With DFT (r2SCAN), we obtain for tetragonal ErPO4 a heat of formation of -3.34 eV per atom. In experiments on it, the formation enthalpy is -1985 kJ/mol (powder, 298 K, oxide-melt drop solution calorimetry). With DFT (r2SCAN), we obtain for ZnBeGe2As4 [I-4, No. 82] a heat of formation of -0.23 eV per atom. Calculations on a random alloy of Si0.627Ge0.373 [Fd-3m] with DFT (r2SCAN) yield a heat of formation of 0.01 eV per atom. With DFT (r2SCAN), we obtain for a random alloy of Co2Fe0.75Zr0.25Al [Fm-3m, No. 225] a heat of formation of -0.38 eV per atom. Calculations on columbite-type V2NiO6 with r2SCAN+U yield a heat of formation of -2.10 eV per atom. With DFT (r2SCAN), we obtain for a random alloy of RhIn1−xMnx (x = 0.75) [Pm-3m, No. 221] a heat of formation of -0.45 eV per atom. With DFT (r2SCAN), we obtain for SrCaO4 [C2, No. 5] a heat of formation of -2.11 eV per atom. With DFT (r2SCAN), we obtain for a random alloy of CaxY1−xMn2Ge2 (x = 0.25) [I4/mmm, No. 139] a heat of formation of -0.57 eV per atom. With DFT (r2SCAN), we obtain for a random alloy of ScxY1−xAl3 (x = 0.25) [Pm-3m, No. 221] a heat of formation of -0.44 eV per atom. Calculations on a random alloy of MoxW1−xSe2 (x = 0.857) [R3m, No. 160] with r2SCAN+rVV10 yield a heat of formation of -0.73 eV per atom. With DFT (r2SCAN), we obtain for a random alloy of IrAl0.233Sc0.767 [Pm-3m] a heat of formation of -1.09 eV per atom. With DFT (r2SCAN), we obtain for hibonite (Al12CaO19) a heat of formation of -3.31 eV per atom. In the lab, it shows a formation enthalpy of -10720 kJ/mol (298 K, alkali borate solution calorimetry at 1063 K). Calculations on Re2TeSeS2 [P-1] with r2SCAN+rVV10 yield a heat of formation of -0.47 eV per atom. Calculations on Sc3N2 [P-3m1, No. 164] with DFT (r2SCAN) yield a heat of formation of -1.75 eV per atom. With r2SCAN+rVV10, we obtain for ScOBr [Pmmn, No. 59] a heat of formation of -3.08 eV per atom. With r2SCAN+U, we obtain for a random alloy of (FexRh1−x)2O3 (x = 0.25) [R-3c, No. 167] a heat of formation of -1.14 eV per atom. Calculations on Mo2Gd2O7 [I41/a, No. 88] with r2SCAN+U yield a heat of formation of -2.91 eV per atom. Calculations on Heusler InCu2Sc [Fm-3m, No. 225] with DFT (r2SCAN) yield a heat of formation of -0.36 eV per atom. With DFT (r2SCAN), we obtain for a random alloy of ZrxCe1−xO2 (x = 0.75) [P21/c, No. 14] a heat of formation of -3.68 eV per atom. With DFT (r2SCAN), we obtain for a random alloy of Ru0.5Ti0.5O2 [P42/mnm] a heat of formation of -2.22 eV per atom. With r2SCAN+U, we obtain for CrNbF6 [I4/mmm] a heat of formation of -3.05 eV per atom. With DFT (r2SCAN), we obtain for a random alloy of NbxTi1−xNiP (x = 0.5) [Pnma, No. 62] a heat of formation of -1.02 eV per atom. Calculations on a random alloy of (InxGd1−x)2O3 (x = 0.25) [Ia-3, No. 206] with DFT (r2SCAN) yield a heat of formation of -3.22 eV per atom. With DFT (r2SCAN), we obtain for β-Zr2N2S a heat of formation of -1.98 eV per atom.